DFT results

## gallium-II (space group I-43d), +1% biaxial strain in the (111) plane, other dimensions held
LAK results
density of states within about 0.2 eV of the Fermi energy: 0.363 states/eV per atom

## ordered Ga0.75Al0.25N (space group Cm)
HSE06@PBE results
calculated lowest direct band-gap energy E_dir: 3.479 eV
expt.: Ga0.75Al0.25N (alloy, P63mc): band gap 3.95 eV (film, 106 nm, 300 K, spectroscopic ellipsometry)

## ordered SnS0.25Se0.25Te0.5 (space group Pm), +0.8% biaxial strain in the (001) plane
r²SCAN results
V/N: 31 Å³/atom

## CdTl2GeTe4 (space group I-42m), +2% uniaxial strain along [001]
GGA-PBEsol results
V/N: 30 Å³/atom
expt.: unstrained CdTl2GeTe4 (I-42m): volume 31.08 Å³/atom (175 K, diffraction)

## NiPd2Co2Fe5 (space group Amm2)
MACE-MPA-0 (machine-learned potential) results
V/N: 13 Å³/atom

## cubic diamond (carbon)
r²SCAN results
mass per unit volume: 3.536 g/cm^3
average nearest-neighbour interatomic distance: 1.542 Å
a-axis lattice constant: 3.560 Å
average distance from the C site to its 4 nearest neighbors: 1.542 Å
expt.: density 3.51 g/cm³ (cubic), a = 3.567 Å (313 K, diffraction)

## ordered Sn0.5Si0.5C4 (space group P1)
GGA-PBEsol results
a-axis lattice constant: 2.794 Å
b-axis length: 4.828 Å
unit-cell parameter c: 6.596 Å
mass per unit volume: 4.954 g/cm^3
average nearest-neighbour interatomic distance: 1.644 Å

## SnNiSb2 (space group R3m)
r²SCAN results
density of states within about 0.2 eV of the Fermi energy: 0.602 states/eV per atom
⟨v_F⟩: 5.894 10⁵ m/s

## ordered Sr0.5Ca0.5O (space group Pnma)
GGA-PBE results
conduction-band effective mass: 0.43 m0

## BiGa2I (space group P3m1)
PET-MAD-S 1.6 (machine-learned potential) results
remark: doubtful: it includes the strain energy of another functional's geometry
ΔH_f: 0.0 eV per atom

## Ni2CdO4 (space group Fd-3m), spins alternating (001) planes
WC results
remark: doubtful: it includes the strain energy of another functional's geometry
relative energy E_rel (FM-initialized state taken as zero): 5.53 meV per Ni atom

## ordered Mg0.125Zn0.875O (space group C2/m), -0.5% biaxial strain in the (001) plane
GGA-PBEsol results
V/N: 10 Å³/atom

## ordered Ta0.25Nb0.75N (space group Pmm2), +3% uniaxial strain along [010], other dimensions held
GGA-PBE results
hole effective mass m_h* harmonically averaged over directions: 0.207 m0
strain energy E_s: 19.71 meV/atom
longitudinal stress in uniaxial tension (+) or compression (−): 18.89 GPa

## rock-salt scandium nitride, -2.4% uniaxial strain along [110]
PET-MAD-S 1.6 (machine-learned potential) results
remark: without LO-TO splitting
highest phonon wavenumber at q = 0 (without LO–TO splitting): 396 cm⁻¹
expt.: ScN (Fm-3m): highest zone-centre phonon 340.7 cm⁻¹ (film, spectroscopic ellipsometry)

## GaIn2Sb2As (space group Imm2)
LDA results
compression modulus: 53 GPa

## Ta2BiLuSe8 (space group Cm)
GGA-PBEsol results
conduction-band effective mass: 0.35 m0

## NiCu5Ti4 (space group P4/mmm)
LDA results
remark: doubtful
net magnetic moment μ: 0.0 μ_B/atom

## half-Heusler BiNiLu
r²SCAN results
calculated lowest direct band-gap energy E_dir: 0.457 eV

## TaLi7O6 (space group R3), +4.5% uniaxial strain along [0001]
AM05 results
V/N: 9 Å³/atom

## HfSn2S6 (space group C2/m), at 4.5 GPa
PBE+D3(BJ) results
maximum first-shell S–neighbour separation r_max: 2.582 Å
ΔV/V_0: -9.532 %

## NiPt3Si4 (space group P21/m), +2.4% shear strain between [100] and [010]
GGA-PBEsol results
density of states within about 0.4 eV of the Fermi energy: 0.264 states/eV per atom
strain energy E_s: 1.947 meV/atom
shearing stress: 1.860 GPa

## zinc-blende cadmium selenide (space group F-43m)
GGA-PBE results
V/N: 30 Å³/atom
expt.: CdSe (P63mc): volume 28.05 Å³/atom (diffraction)

## alpha-Ti (space group P63/mmc)
GGA-PBEsol results
mass per unit volume: 4.778 g/cm^3
average nearest-neighbour interatomic distance: 2.836 Å
a-axis lattice constant: 2.896 Å
unit-cell parameter c: 4.582 Å
minimum pair distance r_min around Ti sites: 2.836 Å
expt.: density 4.55 g/cm³ (293 K), a = 2.95, c = 4.683 Å (293 K)

## PdNi (space group P63/mmc)
EAM (force field) results
compression modulus: 146 GPa

## tungsten carbide (space group P63mc), on the lattice of WN
GGA-PBEsol results
elastic stiffness coefficient c44: -17.22 GPa

## In2PI (space group P3m1)
r²SCAN+D4 results
density of states within about 0.4 eV of the Fermi energy: 0.168 states/eV per atom

## wurtzite InN (space group P63mc), +0.75% biaxial strain in the (0001) plane
GFN1-xTB (tight binding) results
V/N: 18 Å³/atom
expt.: unstrained InN (P63mc): volume 15.39 Å³/atom (diffraction)

## ordered Ga0.25In0.75N (space group P-43m)
GGA-PBE results
lowest zone-center optical phonon frequency (negative if imaginary): 109.4 cm⁻¹

## Ni9PtCo2 (space group P4/mmm)
EAM (force field) results
remark: without LO-TO splitting
highest phonon wavenumber at q = 0 (without LO–TO splitting): 312 cm⁻¹

## Ba3HfZr2O9 (space group Cmmm), -3% biaxial strain in the (001) plane
PET-OMAD-S (machine-learned potential) results
strain energy E_s: 31.54 meV/atom
mean in-plane normal stress in the tension-positive convention: -12.41 GPa

## CoCd2MgO4 (space group P3m1)
GGA-PBE results
remark: not the ground state
largest atomic spin magnetic moment: 2.365 μ_B

## Al5NP4 (space group R3m)
GFN1-xTB (tight binding) results
lowest zone-center optical phonon frequency (negative if imaginary): 63.52 cm⁻¹